With DFT (PBEsol), we obtain for Y7Ir2Te2 (space group Imm2, no. 44) (+1.5% biaxial strain parallel to (010), zero out-of-plane strain) a D(E) averaged from about 0.4 eV below to about 0.4 eV above EF of 0.828 states/eV per atom, an elastic strain energy of 5.344 meV per atom and an average in-plane stress (tensile positive) of 2.297 GPa.

With DFT (r2SCAN), we obtain for Ta5Nb5Mn2 (space group Pmm2) (Pmm2 order with 41% unlike pairs) a D(E) averaged from about 0.4 eV below to about 0.4 eV above EF of 0.978 states/eV per atom and a total energy with respect to the Pmmm-ordered phase of -2.842 meV per atom.

Calculations on VNi3Se4 (space group P-42m) with DFT (r2SCAN) yield a D(E) averaged from about 0.4 eV below to about 0.4 eV above EF of 0.864 states/eV per atom and a total energy with respect to the P-43m-ordered phase of 99.42 meV per atom.

With hybrid DFT (HSE06), we obtain for Hf8NiAu3 (space group P4/mmm, no. 123) a D(E) averaged from about 0.4 eV below to about 0.4 eV above EF of 0.367 states/eV per atom.

With DFT (r2SCAN), we obtain for CuSnSiP3 (space group Cm, no. 8) a D(E) averaged from about 0.4 eV below to about 0.4 eV above EF of 0.130 states/eV per atom.

Calculations on ordered Ta0.5Nb0.5B2 (space group Immm, no. 71) with HSEsol+SOC yield a D(E) averaged from about 0.4 eV below to about 0.4 eV above EF of 0.268 states/eV per atom.

Calculations on WVSTe3 (space group P3m1, no. 156) with TASK yield a D(E) averaged from about 0.4 eV below to about 0.4 eV above EF of 0.230 states/eV per atom, a spin polarization ratio near the Fermi energy of 48.92 % and a largest local spin magnetic moment μ_spin of 1.512 μ_B.

With vdW-DF, we obtain for CoNi3Si8 (space group Cmmm) (+2.25% biaxial strain in the (010) plane) a D(E) averaged from about 0.4 eV below to about 0.4 eV above EF of 0.260 states/eV per atom, an elastic strain energy of 6.194 meV per atom and an average in-plane stress (tensile positive) of 3.158 GPa.

When unstrained Mn3Pt (cubic, Pm-3m) is measured, the ordered moment is 3 μB (for Mn, 77 K). With DFT (PBEsol), we obtain for Mn3Pt (space group P-4m2, no. 115) (+4.5% biaxial strain parallel to (100), zero out-of-plane strain) a D(E) averaged from about 0.4 eV below to about 0.4 eV above EF of 0.955 states/eV per atom, a largest local spin magnetic moment μ_spin of 3.143 μ_B, an elastic strain energy of 31.13 meV per atom and an average in-plane stress (tensile positive) of 8.906 GPa.

Calculations on SrLa3Mg4 (space group Cmmm, no. 65) with v2-sregTM yield a D(E) averaged from about 0.4 eV below to about 0.4 eV above EF of 1.057 states/eV per atom.

With vdW-DF3-opt1, we obtain for Ni5Cu4Bi2Sb (space group P3m1, no. 156) (at the lattice parameters of Ni5Cu4Sn2Sb) a D(E) averaged from about 0.4 eV below to about 0.4 eV above EF of 0.499 states/eV per atom.

Calculations on orthorhombic dinickel silicide (-2.25% biaxial strain parallel to (100), zero out-of-plane strain) with mBEEF yield a D(E) averaged from about 0.4 eV below to about 0.4 eV above EF of 0.362 states/eV per atom.

Calculations on NiTi (space group P31m, no. 157) (-1% uniaxial strain parallel to [0001]) with DFT (r2SCAN) (remark: doubtful: the average over energy may be far from the value at the Fermi level itself, and can even change the other way) yield a D(E) averaged from about 0.4 eV below to about 0.4 eV above EF of 0.930 states/eV per atom.

Calculations on Zr2CrWTa4C8 (space group P-1, no. 2) (biaxially strained by +1.5% in the (001) plane) with OFR2 yield a D(E) averaged from about 0.4 eV below to about 0.4 eV above EF of 0.338 states/eV per atom, a spin polarization ratio near the Fermi energy of 0.66 % and a largest local spin magnetic moment μ_spin of 2.392 μ_B.

Calculations on HfCuPb (space group Pnma, no. 62) (biaxially strained by +2% in the (100) plane) with DFT (r2SCAN) yield a D(E) averaged from about 0.4 eV below to about 0.4 eV above EF of 0.492 states/eV per atom, an elastic strain energy of 6.603 meV per atom and an average in-plane stress (tensile positive) of 2.787 GPa.

Calculations on Ti2CrPt9 (space group P4/mmm, no. 123) (biaxially strained by -2% in the (110) plane) with DFT (PBEsol) yield a D(E) averaged from about 0.4 eV below to about 0.4 eV above EF of 0.687 states/eV per atom, a spin polarization ratio near the Fermi energy of 44.81 %, a largest local spin magnetic moment μ_spin of 2.975 μ_B, an elastic strain energy of 18.02 meV per atom and an average in-plane stress (tensile positive) of -9.771 GPa.

With DFT (r2SCAN), we obtain for Ag7AuCd2Sb (space group Cm, no. 8) (at the lattice parameters of Ag7AuGa2Sb) a D(E) averaged from about 0.4 eV below to about 0.4 eV above EF of 0.249 states/eV per atom.

Calculations on Zn5Ir6Al (space group Immm, no. 71) with vdW-DF-cx yield a D(E) averaged from about 0.4 eV below to about 0.4 eV above EF of 0.718 states/eV per atom.

Calculations on LaMnSiN (space group P4/nmm, no. 129) (spins antiparallel between neighbouring (110) planes) with HSE12 yield a D(E) averaged from about 0.4 eV below to about 0.4 eV above EF of 0.171 states/eV per atom and a largest local spin magnetic moment μ_spin of 3.369 μ_B.

With BEEF-vdW, we obtain for TaNbRu3 (space group I4mm, no. 107) a D(E) averaged from about 0.4 eV below to about 0.4 eV above EF of 0.723 states/eV per atom.

Experimentally, MnB2 (P6/mmm) has an ordered moment of 2.6 μB (for Mn, by neutron diffraction). Calculations on manganese diboride (space group P6/mmm, no. 191) with WC yield a D(E) averaged from about 0.4 eV below to about 0.4 eV above EF of 0.272 states/eV per atom, a largest local spin magnetic moment μ_spin of 2.144 μ_B, a magnetocrystalline anisotropy energy (positive for an easy axis) of -0.025 meV per atom, a MAE per unit volume (positive for easy-axis anisotropy) of -0.538 MJ/m³ and an orbital part of the moment on the most strongly magnetic element of 0.012 μ_B.

Calculations on CaMg3Hf4Co6 (space group Pm, no. 6) with DFT (PBEsol) (remark: doubtful: the average over energy may be far from the value at the Fermi level itself, and can even change the other way) yield a D(E) averaged from about 0.4 eV below to about 0.4 eV above EF of 0.741 states/eV per atom.

Calculations on Pd3InSn2 (space group P6/mmm, no. 191) (P6/mmm-ordered, unlike-pair fraction 60%) with DFT (PBEsol) yield a D(E) averaged from about 0.4 eV below to about 0.4 eV above EF of 0.360 states/eV per atom.

Calculations on Rh2Co8Ni (space group C2/m, no. 12) with DFT (PBEsol) yield a D(E) averaged from about 0.4 eV below to about 0.4 eV above EF of 1.254 states/eV per atom, a spin polarization ratio near the Fermi energy of -41.16 % and a largest local spin magnetic moment μ_spin of 1.759 μ_B.

With AM05, we obtain for Ta3Ge (space group I-4, no. 82) (at the lattice parameters of Ta3Si) a D(E) averaged from about 0.4 eV below to about 0.4 eV above EF of 0.650 states/eV per atom.

With rev-vdW-DF2, we obtain for VZrPt2S8 (space group P3m1, no. 156) a D(E) averaged from about 0.4 eV below to about 0.4 eV above EF of 0.309 states/eV per atom, a spin polarization ratio near the Fermi energy of 59.82 % and a largest local spin magnetic moment μ_spin of 1.204 μ_B.

With DFT (PBEsol), we obtain for La9Rh2Sn3 (space group P-3m1, no. 164) a D(E) averaged from about 0.4 eV below to about 0.4 eV above EF of 0.894 states/eV per atom.

Calculations on RhMnNi2Se8 (space group C2/m, no. 12) (pressure: 2 GPa) with hybrid DFT (HSE06) (remark: not the ground state) yield a D(E) averaged from about 0.4 eV below to about 0.4 eV above EF of 0.251 states/eV per atom, a spin polarization ratio near the Fermi energy of 37.13 % and a largest local spin magnetic moment μ_spin of 3.642 μ_B.

Calculations on Nb5CrN6 (space group C2/m, no. 12) with DFT (PBEsol) (remark: not the ground state) yield a D(E) averaged from about 0.4 eV below to about 0.4 eV above EF of 0.505 states/eV per atom, a spin polarization ratio near the Fermi energy of 15.41 % and a largest local spin magnetic moment μ_spin of 2.199 μ_B.

Calculations on Sn4Si7C (space group Pm, no. 6) (biaxially strained by -1% in the (010) plane) with DFT (PBEsol) yield a D(E) averaged from about 0.4 eV below to about 0.4 eV above EF of 0.159 states/eV per atom, an elastic strain energy of 2.027 meV per atom and an average in-plane stress (tensile positive) of -1.442 GPa.

With r2SCAN+rVV10, we obtain for Ti8Fe6IrPt (space group I4/mmm) (-2% biaxial strain in the (110) plane) a D(E) averaged from about 0.4 eV below to about 0.4 eV above EF of 0.758 states/eV per atom.

With DFT (PBEsol), we obtain for ordered TaPtGe0.5Si0.5 (space group Pmc21, no. 26) (at the lattice parameters of Ta2Ni2GeSi) a D(E) averaged from about 0.4 eV below to about 0.4 eV above EF of 0.475 states/eV per atom.